Relaxed structures from a DFT study of Ag on Zr's site in Pb2ZrTiO6 (R3m)

They can include metastable forms and reference structures, such as a clean host or a free molecule. Learned potentials proposed many of the starting structures, and made any amorphous part.

A periodic cell (1 Ag, 36 O, 12 Pb, 6 Ti and 5 Zr atoms, net moment 1 μB), relaxed in HSE06 with forces of up to 0.14 eV/Å left:
60
Lattice="5.7339 -6.621 -4.7477 -2.867 8.2762 -4.7477 5.7339 6.621 4.7477" pbc="T T T"
O 3.833 2.624 -7.669
Ti 2.869 1.619 -6.154
O 5.717 -1.704 -5.281
O 4.309 0.894 -5.318
O 2.728 3.289 -5.253
O 4.309 5.733 -5.333
O 7.127 5.77 -5.311
O 1.411 5.861 -5.268
Pb 5.87 3.299 -4.808
Pb 2.881 -1.631 -4.711
Pb 0.165 3.272 -4.718
Zr 5.78 -0.017 -3.879
Zr 2.942 4.966 -3.86
Zr 8.686 4.978 -3.902
O 1.28 8.965 -2.971
O 7.258 -1.002 -2.877
O 4.216 -0.776 -2.85
O 5.929 1.743 -2.935
O 4.408 4.07 -2.864
O 7.118 4.125 -2.907
O 1.332 4.16 -2.87
O 2.791 6.74 -2.856
O 4.088 9.106 -2.876
O 8.53 6.695 -2.85
O 7.117 8.954 -2.83
Pb 6 6.602 -2.471
Pb 0.266 6.687 -2.501
Pb 5.828 -3.322 -2.442
Pb 2.896 1.601 -2.396
Pb 8.568 1.819 -2.441
Ti 2.846 -1.748 -1.487
Ti -0.037 3.321 -1.473
Ti 5.772 3.354 -1.525
Ti 8.574 -1.566 -1.435
Ti 2.995 8.208 -1.439
O 4.494 2.403 -0.685
O 2.729 0.017 -0.561
O 7.284 2.537 -0.595
O 1.507 2.561 -0.57
O 5.763 4.958 -0.556
O 1.461 7.398 -0.601
O 2.736 9.89 -0.571
O 8.562 -0.035 -0.515
O 10.12 2.398 -0.505
O 7.184 7.39 -0.525
O 4.313 7.483 -0.506
O 4.341 12.378 -0.523
Pb 5.561 0.084 -0.035
Pb 2.836 4.777 -0.012
Ag 2.759 1.584 0.738
Zr 8.539 1.667 0.925
Zr 5.72 6.559 0.937
O 2.955 3.234 1.793
O 8.683 3.42 1.914
O 4.209 5.637 1.914
O 7.252 5.702 1.884
O 5.831 8.333 1.896
O 4.329 10.589 1.937
Pb 5.402 3.187 2.261
Pb 5.705 6.666 4.688

A periodic cell (1 Ag, 36 O, 12 Pb, 6 Ti and 5 Zr atoms, charge -1), relaxed in HSE06 with forces of up to 0.12 eV/Å left:
60
Lattice="5.7339 -6.621 -4.7477 -2.867 8.2762 -4.7477 5.7339 6.621 4.7477" pbc="T T T"
O 3.845 2.484 -7.49
Ti 2.905 1.64 -6.188
O 4.31 5.704 -5.352
O 5.682 -1.684 -5.32
O 7.128 5.784 -5.335
O 1.446 5.855 -5.314
O 4.245 0.827 -5.237
O 2.654 3.293 -5.212
Pb 0.181 3.228 -4.782
Pb 5.84 3.31 -4.827
Pb 5.656 -6.488 -4.676
Pb 2.919 -1.58 -4.742
Zr 5.789 -0.015 -3.889
Zr 2.918 4.98 -3.873
Zr 8.663 4.988 -3.934
O 5.895 1.743 -2.966
O 7.08 4.115 -2.974
O 1.391 9.109 -2.98
O 7.243 -1.021 -2.898
O 4.233 -0.784 -2.856
O 4.372 4.071 -2.884
O 1.268 4.219 -2.872
O 2.741 6.749 -2.877
O 4.08 9.112 -2.87
O 8.457 6.654 -2.819
O 6.996 8.932 -2.842
Pb 8.639 1.842 -2.47
Pb 0.215 6.618 -2.487
Pb 5.959 6.685 -2.463
Pb 5.816 -3.358 -2.428
Pb 2.988 1.603 -2.41
Ti 5.81 3.392 -1.557
Ti 2.833 -1.739 -1.497
Ti 8.581 -1.567 -1.451
Ti -0.013 3.306 -1.492
Ti 2.957 8.218 -1.468
O 4.55 2.408 -0.753
O 2.906 0.019 -0.566
O 1.473 2.539 -0.575
O 7.313 2.584 -0.641
O 1.416 7.403 -0.631
O 2.722 9.897 -0.586
O 8.55 -0.034 -0.532
O 10.132 2.376 -0.504
O 5.753 4.965 -0.543
O 7.077 7.42 -0.527
O 4.256 7.481 -0.509
O 4.386 12.415 -0.466
Pb 5.477 0.069 -0.103
Pb 2.877 4.826 0.002
Ag 2.783 1.611 0.731
Zr 8.487 1.691 0.898
Zr 5.751 6.57 0.932
O 2.965 3.284 1.773
O 8.661 3.429 1.902
O 4.186 5.689 1.888
O 7.27 5.75 1.913
O 5.782 8.367 1.88
O 4.249 10.586 1.957
Pb 5.35 3.108 2.198

A periodic cell (1 Ag, 36 O, 12 Pb, 6 Ti and 5 Zr atoms, charge -2, net moment 1 μB), relaxed in HSE06:
60
Lattice="5.7339 -6.621 -4.7477 -2.867 8.2762 -4.7477 5.7339 6.621 4.7477" pbc="T T T"
Pb 2.82 1.717 -9.404
O 3.884 2.467 -7.487
Ti 2.915 1.654 -6.199
O 5.667 -1.65 -5.361
O 1.462 5.805 -5.351
O 4.309 5.722 -5.347
O 7.16 5.85 -5.3
O 4.247 0.843 -5.238
O 2.666 3.294 -5.233
Pb 0.117 3.281 -4.777
Pb 5.809 3.277 -4.776
Pb 2.907 -1.625 -4.732
Zr 5.762 -0.022 -3.897
Zr 2.911 4.973 -3.881
Zr 8.642 4.967 -3.909
O 5.885 1.742 -2.958
O 7.231 -0.974 -2.904
O 4.252 -0.877 -2.898
O 4.365 4.043 -2.898
O 7.055 4.134 -2.946
O 1.261 4.237 -2.901
O 2.76 6.726 -2.882
O 7.041 8.917 -2.884
O 1.569 9.124 -2.885
O 4.168 9.059 -2.854
O 8.505 6.668 -2.828
Pb 0.183 6.538 -2.461
Pb 5.911 6.74 -2.463
Pb 5.725 -3.303 -2.402
Pb 8.633 1.673 -2.448
Pb 2.924 1.625 -2.314
Ti 2.814 -1.715 -1.498
Ti 8.602 -1.636 -1.479
Ti -0.022 3.287 -1.504
Ti 5.79 3.376 -1.542
Ti 2.908 8.24 -1.5
O 4.493 2.42 -0.728
O 2.936 -0.064 -0.617
O 8.549 0.003 -0.596
O 1.432 2.564 -0.634
O 7.254 2.551 -0.629
O 1.417 7.405 -0.622
O 7.082 7.405 -0.567
O 2.746 9.912 -0.567
O 10.094 2.407 -0.546
O 5.709 4.944 -0.527
O 4.262 7.477 -0.547
O 4.376 12.393 -0.486
Pb 5.465 0.083 -0.057
Pb 2.9 4.85 0.039
Ag 2.767 1.623 0.856
Zr 8.501 1.661 0.861
Zr 5.754 6.596 0.892
O 5.791 8.394 1.848
O 8.671 3.402 1.857
O 3.057 3.478 1.889
O 7.272 5.736 1.886
O 4.181 5.838 1.891
O 4.296 10.621 1.899
Pb 5.385 3.08 2.205

A periodic cell (1 Ag, 36 O, 12 Pb, 6 Ti and 5 Zr atoms, charge -3), relaxed in HSE06:
60
Lattice="5.7339 -6.621 -4.7477 -2.867 8.2762 -4.7477 5.7339 6.621 4.7477" pbc="T T T"
O 3.935 2.589 -7.553
Ti 2.855 1.673 -6.239
O 4.371 0.913 -5.353
O 7.158 5.813 -5.365
O 2.763 3.276 -5.262
O 4.312 5.755 -5.29
O 5.695 -1.666 -5.248
O 1.398 5.875 -5.212
Pb 5.776 3.331 -4.764
Pb 0.037 3.308 -4.735
Pb 2.841 8.28 -4.721
Zr 5.673 -0.013 -3.882
Zr 2.89 4.947 -3.879
Zr 8.62 5.015 -3.899
O 5.9 1.8 -2.987
O 4.121 -0.823 -2.861
O 4.385 3.988 -2.928
O 1.314 4.187 -2.856
O 7.063 4.193 -2.941
O 8.722 6.73 -2.9
O 4.119 9.178 -2.927
O 7.166 -0.677 -2.77
O 3.19 6.599 -2.814
O 1.563 8.488 -2.811
O 7.052 8.951 -2.723
Pb 6.042 -3.454 -2.552
Pb 8.411 1.527 -2.477
Pb 0.034 6.683 -2.462
Pb 5.712 6.664 -2.45
Pb 2.839 1.678 -2.199
Ti 2.942 -1.708 -1.517
Ti 8.615 -1.652 -1.478
Ti -0.074 3.333 -1.492
Ti 5.748 3.335 -1.543
Ti 2.853 8.244 -1.479
O 4.458 2.391 -0.716
O 2.637 -0.13 -0.645
O 1.333 2.526 -0.649
O 7.221 2.568 -0.622
O 5.666 4.957 -0.595
O 4.424 7.521 -0.608
O 2.775 9.87 -0.57
O 4.301 12.274 -0.633
O 8.5 0.033 -0.548
O 10.069 2.463 -0.508
O 1.557 7.276 -0.502
O 7.242 7.312 -0.526
Pb 0.339 0.195 -0.046
Pb 2.79 4.957 -0.013
Pb 8.488 4.955 -0.029
Zr 8.651 1.617 0.861
Zr 5.697 6.645 0.856
Ag 3.208 1.787 1.224
O 8.545 3.399 1.843
O 7.11 5.585 1.821
O 4.134 5.821 1.847
O 5.765 8.386 1.849
O 2.55 3.711 1.884
O 4.351 10.696 1.856
Pb 5.933 3.345 2.272

A periodic cell (1 Ag, 36 O, 12 Pb, 6 Ti and 5 Zr atoms, charge -1, net moment 2 μB), relaxed in HSE06:
60
Lattice="5.7339 -6.621 -4.7477 -2.867 8.2762 -4.7477 5.7339 6.621 4.7477" pbc="T T T"
O 4.013 2.537 -7.607
Ti 2.911 1.651 -6.211
O 5.659 -1.645 -5.35
O 4.284 0.887 -5.296
O 2.731 3.292 -5.28
O 4.323 5.719 -5.32
O 1.465 5.822 -5.345
O 7.147 5.82 -5.302
Pb 0.081 3.29 -4.768
Pb 5.787 3.305 -4.765
Pb 5.714 -6.522 -4.721
Pb 2.913 -1.638 -4.739
Zr 5.775 -0.01 -3.877
Zr 2.899 4.971 -3.879
Zr 8.632 4.983 -3.915
O 7.219 -0.984 -2.88
O 4.225 -0.838 -2.914
O 5.814 1.75 -2.909
O 4.337 4.03 -2.867
O 1.258 4.21 -2.915
O 7.044 4.154 -2.897
O 2.783 6.72 -2.868
O 8.548 6.703 -2.861
O 7.12 8.966 -2.889
O 1.514 9.063 -2.896
O 4.158 9.072 -2.839
Pb 0.181 6.637 -2.468
Pb 5.94 6.666 -2.462
Pb 5.747 -3.317 -2.423
Pb 2.893 1.603 -2.361
Pb 8.649 1.743 -2.438
Ti 2.815 -1.73 -1.499
Ti 8.582 -1.612 -1.456
Ti -0.023 3.329 -1.511
Ti 5.751 3.34 -1.514
Ti 2.937 8.227 -1.468
O 2.89 -0.057 -0.618
O 8.553 -0.018 -0.557
O 4.393 2.422 -0.608
O 10.063 2.419 -0.566
O 7.206 2.528 -0.599
O 1.407 2.562 -0.641
O 5.69 4.942 -0.55
O 1.434 7.398 -0.593
O 7.16 7.4 -0.574
O 2.749 9.902 -0.561
O 4.285 7.472 -0.534
O 4.38 12.364 -0.493
Pb 5.502 0.044 -0.056
Pb 2.891 4.852 0.02
Ag 2.787 1.629 0.813
Zr 8.514 1.652 0.881
Zr 5.747 6.577 0.904
O 5.78 8.367 1.842
O 3.031 3.421 1.867
O 8.681 3.404 1.86
O 7.258 5.718 1.885
O 4.183 5.788 1.891
O 4.278 10.597 1.882
Pb 5.406 3.102 2.22

A periodic cell (1 Ag, 36 O, 12 Pb, 6 Ti and 5 Zr atoms, charge +3), relaxed in DD-RSH-CAM with forces of up to 0.13 eV/Å left:
60
Lattice="5.7339 -6.621 -4.7477 -2.867 8.2762 -4.7477 5.7339 6.621 4.7477" pbc="T T T"
O 4.097 3.107 -7.709
O 1.605 2.544 -7.554
Pb 2.564 4.554 -7.065
Ti 2.749 1.495 -6.147
O 1.679 5.749 -5.507
O 7.19 5.648 -5.369
O 4.304 0.923 -5.318
O 2.804 3.294 -5.294
O 5.673 -1.661 -5.235
O 4.557 5.758 -4.955
Pb 3.026 -1.757 -4.792
Pb 5.875 3.399 -4.825
Pb 0.033 3.245 -4.685
Zr 5.631 0.103 -3.916
Zr 2.899 5.022 -3.856
Zr 8.694 5.062 -3.877
O 3.356 -3.306 -2.96
O 4.135 -0.775 -2.952
O 1.274 4.114 -2.904
O 1.205 9.198 -2.868
O 7.202 -2.364 -2.835
O 5.727 1.771 -2.796
O 7.018 4.211 -2.832
O 2.663 6.769 -2.826
O 8.616 6.806 -2.84
O 4.241 4.071 -2.704
O 4.168 9.107 -2.728
O 7.079 -0.977 -2.579
Pb 8.932 1.845 -2.496
Pb 5.785 6.371 -2.467
Pb 0.178 7.001 -2.518
Pb 2.975 1.841 -2.441
Pb 2.869 11.514 -2.381
Ti 2.864 -1.683 -1.576
Ti 5.823 3.278 -1.496
Ti 0.056 3.474 -1.465
Ti 2.974 8.247 -1.382
Ti 8.601 -1.605 -1.291
O 1.532 2.599 -0.671
O 2.973 -0.275 -0.568
O 10.191 2.398 -0.557
O 5.621 4.925 -0.578
O 4.405 12.185 -0.578
O 4.347 2.375 -0.522
O 7.208 2.549 -0.463
O 4.207 7.314 -0.476
O 7.19 7.334 -0.474
O 1.429 7.418 -0.535
O 8.771 -0.051 -0.419
O 2.799 9.828 -0.428
Pb 2.977 5.095 -0.231
Pb 5.35 0.12 -0.064
Pb 0.073 0.354 -0.049
Ag 2.813 1.93 0.739
Zr 8.481 1.537 0.866
Zr 5.735 6.434 0.963
O 7.196 5.433 1.909
O 4.113 5.486 1.854
O 5.645 8.215 1.854
O 4.29 10.585 1.945

A periodic cell (1 Ag, 36 O, 12 Pb, 6 Ti and 5 Zr atoms, charge +1), relaxed in DD-RSH-CAM with forces of up to 0.12 eV/Å left:
60
Lattice="5.7339 -6.621 -4.7477 -2.867 8.2762 -4.7477 5.7339 6.621 4.7477" pbc="T T T"
O 4.345 2.542 -7.797
Pb 3.06 4.814 -7.187
Ti 2.735 1.562 -6.159
O 4.293 0.874 -5.354
O 5.731 -1.677 -5.288
O 2.881 3.299 -5.322
O 7.122 5.748 -5.302
O 1.415 5.848 -5.284
O 4.322 5.786 -5.332
Pb 5.701 3.29 -4.791
Pb 2.932 -1.665 -4.698
Pb -0.003 3.262 -4.674
Zr 5.806 -0.013 -3.859
Zr 2.82 4.965 -3.882
Zr 8.607 5.016 -3.89
O 1.342 9.057 -3.068
O 7.286 -0.943 -2.859
O 4.215 -0.778 -2.897
O 5.717 1.778 -2.892
O 1.306 4.078 -2.883
O 4.403 4.201 -2.888
O 2.857 6.755 -2.869
O 8.602 6.766 -2.867
O 7.085 4.124 -2.823
O 4.157 9.083 -2.83
O 7.322 9.105 -2.832
Pb 2.942 1.5 -2.492
Pb 5.65 6.323 -2.455
Pb 8.75 1.86 -2.4
Pb 0.023 6.878 -2.445
Pb 2.609 11.45 -2.441
Ti 2.85 -1.784 -1.495
Ti 5.811 3.258 -1.499
Ti 0.01 3.371 -1.473
Ti 8.588 -1.52 -1.402
Ti 2.99 8.202 -1.412
O 2.797 0.044 -0.637
O 4.302 2.414 -0.629
O 1.442 2.52 -0.571
O 5.692 4.923 -0.563
O 1.42 7.475 -0.614
O 2.818 9.891 -0.564
O 8.607 -0.015 -0.462
O 7.167 2.488 -0.541
O 10.042 2.492 -0.54
O 4.272 7.408 -0.486
O 7.182 7.417 -0.47
O 4.331 12.405 -0.505
Pb 5.681 -0.006 -0.022
Pb 0.08 0.064 -0.026
Pb 2.867 4.835 -0.011
Ag 2.865 1.638 0.61
Zr 8.607 1.627 0.975
Zr 5.719 6.526 0.964
O 2.94 3.217 1.713
O 8.648 3.415 1.92
O 4.207 5.613 1.934
O 7.258 5.712 1.897
O 5.671 8.306 1.895
O 4.309 10.619 1.897

A periodic cell (1 Ag, 36 O, 12 Pb, 6 Ti and 5 Zr atoms, charge -1), relaxed in DD-RSH-CAM with forces of up to 0.14 eV/Å left:
60
Lattice="5.7339 -6.621 -4.7477 -2.867 8.2762 -4.7477 5.7339 6.621 4.7477" pbc="T T T"
Pb 2.783 1.791 -9.393
O 3.849 2.461 -7.486
Pb 2.952 4.908 -7.14
Ti 2.914 1.638 -6.181
O 4.297 5.726 -5.361
O 5.715 -1.681 -5.338
O 1.434 5.842 -5.322
O 7.112 5.767 -5.344
O 4.245 0.815 -5.246
O 2.676 3.297 -5.22
Pb 0.195 3.233 -4.752
Pb 5.845 3.298 -4.797
Pb 2.922 -1.584 -4.714
Zr 5.79 -0.015 -3.882
Zr 2.923 4.984 -3.866
Zr 8.67 4.991 -3.927
O 5.883 1.741 -2.975
O 7.103 4.091 -2.969
O 1.382 9.126 -3.001
O 7.261 -1.011 -2.901
O 4.243 -0.812 -2.873
O 4.399 4.097 -2.902
O 1.291 4.194 -2.877
O 2.73 6.753 -2.878
O 6.995 8.952 -2.861
O 4.077 9.097 -2.869
O 8.437 6.655 -2.823
Pb 0.222 6.604 -2.466
Pb 2.99 1.603 -2.381
Pb 8.646 1.857 -2.44
Pb 5.97 6.697 -2.444
Ti 5.809 3.395 -1.56
Ti 2.827 -1.742 -1.492
Ti -0.01 3.305 -1.495
Ti 2.961 8.215 -1.467
Ti 8.579 -1.556 -1.449
O 4.534 2.431 -0.775
O 2.921 0.019 -0.588
O 1.452 2.515 -0.584
O 7.293 2.57 -0.643
O 5.771 4.97 -0.557
O 1.416 7.412 -0.639
O 2.724 9.897 -0.598
O 8.562 -0.03 -0.539
O 10.113 2.408 -0.523
O 7.077 7.437 -0.531
O 4.254 7.476 -0.516
O 4.369 12.431 -0.476
Pb 5.463 0.075 -0.082
Pb 2.877 4.814 0.027
Ag 2.776 1.606 0.718
Zr 8.466 1.693 0.904
Zr 5.751 6.569 0.932
O 2.948 3.271 1.762
O 8.638 3.433 1.901
O 4.189 5.674 1.884
O 7.284 5.76 1.9
O 5.77 8.364 1.873
O 4.275 10.604 1.937
Pb 5.323 3.1 2.209

A periodic cell (1 Ag, 36 O, 12 Pb, 6 Ti and 5 Zr atoms, charge -2, net moment 1 μB), relaxed in DD-RSH-CAM with forces of up to 0.11 eV/Å left:
60
Lattice="5.7339 -6.621 -4.7477 -2.867 8.2762 -4.7477 5.7339 6.621 4.7477" pbc="T T T"
Pb 2.798 1.715 -9.373
O 3.888 2.42 -7.49
Pb 2.851 4.955 -7.122
Ti 2.92 1.643 -6.185
O 5.712 -1.652 -5.378
O 1.442 5.775 -5.36
O 4.287 5.757 -5.357
O 7.138 5.825 -5.307
O 4.236 0.816 -5.245
O 2.707 3.298 -5.249
Pb 0.124 3.282 -4.755
Pb 5.818 3.271 -4.751
Pb 2.914 -1.635 -4.706
Zr 5.765 -0.024 -3.894
Zr 2.921 4.976 -3.876
Zr 8.646 4.969 -3.911
O 5.842 1.736 -2.962
O 7.087 4.084 -2.952
O 4.274 -0.922 -2.917
O 7.256 -0.942 -2.91
O 4.4 4.081 -2.912
O 1.291 4.201 -2.907
O 2.727 6.727 -2.887
O 7.041 8.943 -2.897
O 4.168 9.038 -2.859
O 1.577 9.145 -2.889
O 8.458 6.661 -2.83
Pb 2.487 11.361 -2.518
Pb 8.641 1.673 -2.417
Pb 0.193 6.52 -2.438
Pb 5.909 6.759 -2.44
Pb 2.922 1.633 -2.276
Ti 2.811 -1.722 -1.502
Ti 8.594 -1.636 -1.482
Ti -0.02 3.285 -1.511
Ti 5.798 3.385 -1.547
Ti 2.907 8.242 -1.499
O 4.481 2.463 -0.73
O 2.983 -0.067 -0.639
O 8.577 0.009 -0.609
O 10.069 2.445 -0.57
O 1.41 2.531 -0.638
O 7.231 2.523 -0.636
O 1.411 7.426 -0.627
O 7.074 7.443 -0.569
O 4.257 7.463 -0.563
O 2.767 9.911 -0.58
O 5.755 4.955 -0.55
O 4.361 12.426 -0.495
Pb 5.446 0.092 -0.045
Pb 2.899 4.854 0.069
Ag 2.763 1.62 0.866
Zr 8.482 1.661 0.866
Zr 5.758 6.597 0.892
O 5.758 8.392 1.845
O 8.63 3.403 1.853
O 3.028 3.489 1.9
O 4.202 5.809 1.879
O 7.294 5.76 1.874
O 4.333 10.659 1.877

A periodic cell (1 Ag, 36 O, 12 Pb, 6 Ti and 5 Zr atoms, charge -1, net moment 2 μB), relaxed in DD-RSH-CAM with forces of up to 0.12 eV/Å left:
60
Lattice="5.7339 -6.621 -4.7477 -2.867 8.2762 -4.7477 5.7339 6.621 4.7477" pbc="T T T"
O 4 2.515 -7.616
Ti 2.905 1.647 -6.194
O 5.695 -1.639 -5.368
O 1.448 5.795 -5.354
O 4.275 0.866 -5.306
O 2.759 3.293 -5.287
O 4.303 5.751 -5.335
O 7.129 5.803 -5.306
Pb 5.688 -6.518 -4.7
Pb 2.92 -1.642 -4.713
Pb 0.081 3.289 -4.744
Pb 5.792 3.301 -4.734
Zr 5.782 -0.01 -3.873
Zr 2.903 4.975 -3.876
Zr 8.635 4.99 -3.913
O 7.243 -0.968 -2.891
O 4.255 -0.882 -2.929
O 5.8 1.749 -2.92
O 4.369 4.066 -2.886
O 7.07 4.122 -2.906
O 1.279 4.18 -2.922
O 2.756 6.721 -2.874
O 8.515 6.704 -2.863
O 7.126 8.991 -2.901
O 1.531 9.09 -2.908
O 4.153 9.053 -2.846
Pb 2.535 11.382 -2.502
Pb 5.722 -3.314 -2.39
Pb 8.653 1.763 -2.412
Pb 0.183 6.609 -2.437
Pb 5.944 6.659 -2.436
Pb 2.89 1.613 -2.311
Ti 2.808 -1.729 -1.499
Ti 8.579 -1.605 -1.454
Ti -0.021 3.328 -1.513
Ti 5.756 3.341 -1.515
Ti 2.941 8.221 -1.466
O 1.385 2.541 -0.657
O 2.93 -0.068 -0.636
O 8.582 -0.013 -0.568
O 4.395 2.451 -0.637
O 7.196 2.511 -0.606
O 10.044 2.455 -0.578
O 5.724 4.952 -0.567
O 1.429 7.411 -0.604
O 7.152 7.427 -0.577
O 2.771 9.899 -0.573
O 4.278 7.45 -0.544
O 4.358 12.388 -0.506
Pb 5.479 0.051 -0.054
Pb 2.894 4.843 0.037
Ag 2.77 1.619 0.852
Zr 8.497 1.649 0.89
Zr 5.746 6.576 0.909
O 5.743 8.365 1.836
O 3.022 3.417 1.866
O 8.649 3.405 1.853
O 4.197 5.749 1.881
O 7.278 5.739 1.874
O 4.307 10.631 1.863

A periodic cell (36 O, 12 Pb, 6 Ti and 6 Zr atoms), relaxed in HSE06 with forces of up to 0.15 eV/Å left:
60
Lattice="5.7339 -6.621 -4.7477 -2.867 8.2762 -4.7477 5.7339 6.621 4.7477" pbc="T T T"
O 4.225 2.429 -7.622
Ti 2.838 1.645 -6.224
O 5.702 -1.66 -5.302
O 4.293 0.839 -5.324
O 2.867 3.318 -5.315
O 1.436 5.817 -5.316
O 4.316 5.796 -5.311
O 7.165 5.805 -5.322
Pb 5.723 -6.591 -4.74
Pb 2.906 -1.647 -4.74
Pb 5.716 3.341 -4.736
Pb 2.889 8.254 -4.742
Zr 5.759 0.012 -3.856
Zr 2.84 4.95 -3.857
Zr 8.597 4.983 -3.854
O 7.237 -0.898 -2.86
O 4.203 -0.824 -2.875
O 5.69 1.772 -2.871
O 1.321 4.097 -2.86
O 4.387 4.141 -2.874
O 7.071 4.108 -2.881
O 2.909 6.718 -2.879
O 8.593 6.73 -2.864
O 1.5 9.015 -2.873
O 4.2 9.086 -2.864
O 7.262 9.081 -2.863
Pb 5.768 -3.327 -2.398
Pb 2.912 1.558 -2.428
Pb 8.726 1.733 -2.42
Pb 5.668 6.515 -2.422
Pb -0.007 6.718 -2.397
Ti 2.864 -1.673 -1.476
Ti 8.597 -1.626 -1.474
Ti 0.04 3.333 -1.469
Ti 5.745 3.273 -1.476
Ti 2.882 8.282 -1.481
O 2.863 0 -0.585
O 1.412 2.491 -0.551
O 4.316 2.487 -0.563
O 7.16 2.506 -0.561
O 10.039 2.473 -0.571
O 5.709 4.971 -0.574
O 1.439 7.438 -0.575
O 4.286 7.468 -0.557
O 2.851 9.933 -0.582
O 4.318 12.406 -0.562
O 8.598 -0.008 -0.545
O 7.183 7.468 -0.536
Pb 2.893 4.961 0.017
Pb 5.711 9.908 0.016
Zr 2.875 1.652 0.881
Zr 8.604 1.658 0.9
Zr 5.748 6.607 0.883
O 2.891 3.404 1.872
O 8.624 3.426 1.871
O 4.207 5.759 1.878
O 7.251 5.751 1.887
O 5.706 8.364 1.879
O 4.333 10.661 1.878
Pb 5.702 3.308 2.346

A periodic cell (36 O, 12 Pb, 6 Ti and 6 Zr atoms), relaxed in DD-RSH-CAM with forces of up to 0.17 eV/Å left:
60
Lattice="5.7339 -6.621 -4.7477 -2.867 8.2762 -4.7477 5.7339 6.621 4.7477" pbc="T T T"
O 4.213 2.467 -7.636
Pb 2.998 4.906 -7.148
Ti 2.848 1.633 -6.228
O 5.753 -1.66 -5.323
O 4.305 0.831 -5.328
O 2.871 3.297 -5.34
O 1.409 5.795 -5.302
O 4.306 5.778 -5.34
O 7.146 5.807 -5.291
Pb 0.017 3.331 -4.707
Pb 5.766 3.3 -4.716
Pb -2.789 8.269 -4.728
Pb 2.921 8.27 -4.713
Zr 5.672 -0.029 -3.859
Zr 2.886 4.958 -3.861
Zr 8.608 4.951 -3.843
O 4.168 -0.893 -2.859
O 7.235 -0.838 -2.893
O 5.794 1.735 -2.884
O 1.383 4.07 -2.888
O 4.392 4.058 -2.876
O 7.092 4.082 -2.866
O 2.919 6.708 -2.886
O 8.651 6.716 -2.876
O 1.514 9.011 -2.864
O 7.243 9.013 -2.864
O 4.224 9.056 -2.878
Pb 8.411 1.556 -2.423
Pb 2.782 1.713 -2.378
Pb -0.005 6.616 -2.387
Pb 5.681 6.645 -2.388
Ti 8.651 -1.684 -1.473
Ti 2.917 -1.649 -1.473
Ti -0.048 3.293 -1.471
Ti 5.715 3.32 -1.475
Ti 2.854 8.298 -1.473
O 2.817 -0.013 -0.57
O 8.549 -0.008 -0.578
O 1.432 2.489 -0.579
O 4.298 2.473 -0.578
O 7.147 2.485 -0.572
O 5.736 4.948 -0.572
O 1.456 7.443 -0.575
O 4.303 7.441 -0.581
O 7.189 7.429 -0.563
O 2.873 9.911 -0.555
O 4.297 12.402 -0.576
O 10.062 2.493 -0.528
Pb 8.503 4.947 0.019
Pb 2.788 4.987 0.025
Zr 8.637 1.64 0.881
Zr 2.909 1.657 0.897
Zr 5.687 6.632 0.903
O 2.791 3.412 1.878
O 8.518 3.39 1.88
O 4.191 5.736 1.885
O 7.188 5.7 1.862
O 5.759 8.372 1.885
O 4.412 10.724 1.888
Pb 5.913 3.355 2.336

A periodic cell (1 Ag, 36 O, 12 Pb, 6 Ti and 5 Zr atoms, charge +4, net moment 1 μB), relaxed in HSE06 with forces of up to 0.25 eV/Å left:
60
Lattice="5.7339 -6.621 -4.7477 -2.867 8.2762 -4.7477 5.7339 6.621 4.7477" pbc="T T T"
O 4.104 2.328 -7.592
O 1.506 2.814 -7.568
Pb 2.863 4.618 -7.101
Ti 2.924 1.55 -6.173
O 1.402 5.635 -5.441
O 7.095 5.653 -5.368
O 5.877 -1.613 -5.326
O 4.191 0.735 -5.22
O 2.994 3.318 -5.242
O 4.283 5.992 -5.132
Pb 5.853 3.122 -4.971
Pb 5.699 -6.465 -4.79
Pb 0.077 3.303 -4.816
Zr 8.643 5.032 -3.874
Zr 5.752 -0.034 -3.837
Zr 2.934 4.91 -3.788
O 7.086 4.008 -2.983
O 7.442 -0.743 -2.865
O 5.64 1.736 -2.876
O 1.312 4.102 -2.939
O 2.556 6.811 -2.893
O 4.314 8.761 -2.86
O 7.994 -3.363 -2.775
O 4.301 -1.051 -2.836
O 1.643 -0.629 -2.796
O 8.331 6.736 -2.824
O 4.295 4.108 -2.59
Pb 2.65 1.641 -2.486
Pb 8.601 1.611 -2.495
Pb 0.145 6.476 -2.469
Pb 5.857 6.626 -2.484
Ti 5.936 3.402 -1.715
Ti 2.963 -1.53 -1.482
Ti -0.1 3.303 -1.499
Ti 3.028 8.165 -1.463
Ti 8.541 -1.663 -1.406
O 2.905 10.015 -0.811
O 7.166 2.366 -0.722
O 1.306 2.454 -0.742
O 8.77 -0.021 -0.571
O 6.021 4.927 -0.6
O 1.332 7.682 -0.629
O 4.18 12.599 -0.559
O 9.961 2.623 -0.489
O 4.174 7.285 -0.456
O 7.089 7.58 -0.541
O 3.082 -0.066 -0.411
Pb 5.782 -0.172 -0.173
Pb 8.605 4.926 -0.066
Pb 2.699 4.689 -0.006
O 4.266 2.445 0.179
Zr 8.436 1.668 0.841
Zr 5.774 6.57 0.85
Ag 2.724 1.53 0.976
O 5.157 2.063 1.145
O 4.538 5.188 1.846
O 7.957 3.406 1.851
O 5.593 8.316 1.86
O 4.339 10.781 1.876
Pb 5.853 3.583 2.527
